Benchmark for BaCuF4 (Cmc21)

### Volume
| source | value | notes |
|---|---|---|
| DFT-PBE | 15.22 Å³/atom | calculated |
| SevenNet-0 (machine-learned potential) | 15.14 Å³/atom | calculated |
| MACE-MPA-0 (machine-learned potential) | 15.43 Å³/atom | calculated |
| DFT (r2SCAN) | 14.36 Å³/atom | calculated |
| MACE-MPA-0+D3(BJ) (machine-learned potential) | 14.92 Å³/atom | calculated |
| r²SCAN+rVV10 | 14.05 Å³/atom | calculated |
| PET-OMAD-S (machine-learned potential) | 14.07 Å³/atom | calculated |
| PET-OMat-S (machine-learned potential) | 15.18 Å³/atom | calculated |
| DFT-PBEsol | 14.09 Å³/atom | calculated |
| measured | 14.46 Å³/atom | diffraction |